First-principles data

Crystal & Space group & Case & experiment & Functional & Result \\
\hline
In3AsSb2 & No. 164 & ordered P-3m1 structure with 33% unlike-atom pairs & - & PBEsol+D3(BJ) & average DOS within approximately ±0.4 eV of the Fermi level 0.543 states/eV per atom \\
HfTa3CN2 & No. 44 & - & - & DFT (r2SCAN) & volume 12.3 A^3/atom \\
W3TaS2Se4Te2 & No. 156 & ordered P3m1 structure with 4% unlike-atom pairs & - & r2SCAN+D3(BJ) & ρ_calc 8.877 g cm⁻³; avg. NN distance r_NN 2.552 Å; unit cell dimension a 3.357 Å; cell length c 52.43 Å \\
C4H5N3O2 & P1 & at 8 GPa & - & r2SCAN+D3(BJ) & calculated band gap 1.96 eV \\
4H-SiC & P63mc & +1.5% shear strain between [1-100] and [11-20] & unstrained SiC (4H, P63mc): band gap 3.27 eV (indirect, exciton gap) & DD-r2SCANH & calculated band gap 3.33 eV \\
ZnIn2Se4 & No. 160 & - & ZnIn2Se4 (alloy, I-42m): smallest direct gap 1.82 eV & revPBE0 & calculated smallest valence-to-conduction band gap at the same k-point 1.444 eV \\
NaAgCdSeS & No. 156 & under uniaxial strain of +1.5% in the [1-100] direction & - & CHGNet 0.3.0 (machine-learned potential) & energy relative to the unstrained structure 0.010 meV/atom; uniaxial stress (tension positive) 0.106 GPa \\
ScZn3AlO6 & No. 160 & - & - & DFT (r2SCAN) & unit cell dimension a 3.222 Å; cell length c 41.21 Å; ρ_calc 4.895 g cm⁻³; avg. NN distance r_NN 1.946 Å; minimum first-shell coordination distance d_min of Al 1.860 Å; distance from Al to its farthest first-shell neighbor 1.887 Å \\
BaYSe2F & No. 123 & - & - & mBEEF & electron band mass 0.38 m_e \\
Hf4AuAsO2 & No. 187 & - & - & PBEsol+U & average DOS within approximately ±0.2 eV of the Fermi level 0.473 states/eV per atom \\
hexagonal Ni3N & - & +1% equibiaxial strain in (10-10) & - & HISS & calculated band gap 0.00 eV \\
Sc2ZnSb4 & No. 115 & -1.6% equibiaxial strain in (001) & - & DFT-PBEsol & average in-plane stress (σ_xx + σ_yy)/2 (tensile > 0) -1.901 GPa \\